Simulation summary

wurtzite InSb in No. 186
functional: PET-MAD-S 1.6 (machine-learned potential)
volume per atom: 35.0 Å³/atom
measured: InSb (F-43m): volume 33.85 Å³/atom (diffraction)

PtZrSe4 in No. 164, ε_[11-20] = -2%, uniaxial
functional: LDA
DOS near EF (about ±0.2 eV): 0.173 states/eV per atom

ordered Na0.5Li0.5FeF3 in No. 38, collinear AFM, moments changing sign from one (100) plane to the next
functional: PBEsol
magnetic moment: 0.00 μ_B/atom

ordered In0.5Ga0.5AlO3 in No. 8, -3% uniaxial deformation along [100], cell otherwise fixed
functional: PBE
computed lowest direct bandgap: 2.342 eV

ordered ZnGa0.5In1.5O4 in No. 166, (0001) plane strained biaxially by +1.2%
functional: r2SCAN
volume per atom: 12.4 Å³/atom

CdI2-type HfS2, ε_[1-100] = +2%, uniaxial
functional: r2SCAN+D3(BJ)-ATM
remark: without LO-TO splitting
maximum zone-center phonon frequency (no LO-TO splitting): 330 cm-1
measured: unstrained HfS2 (P-3m1): highest zone-centre phonon 336 cm⁻¹ (single crystal, Raman scattering)

WMoGe2Si2 in Cm
functional: r2SCAN
shortest Si nearest-neighbour distance: 2.608 angstrom
longest Si–X distance (X = first-shell neighbor): 2.738 angstrom

NbCrS4 in No. 65, collinear AFM, moments changing sign from one (010) plane to the next
functional: revPBE
DOS near EF (about ±0.4 eV): 0.445 states/eV per atom
maximum local spin moment: 2.684 μ_B
energy relative to the FM-initialized state: -16.32 meV per Cr atom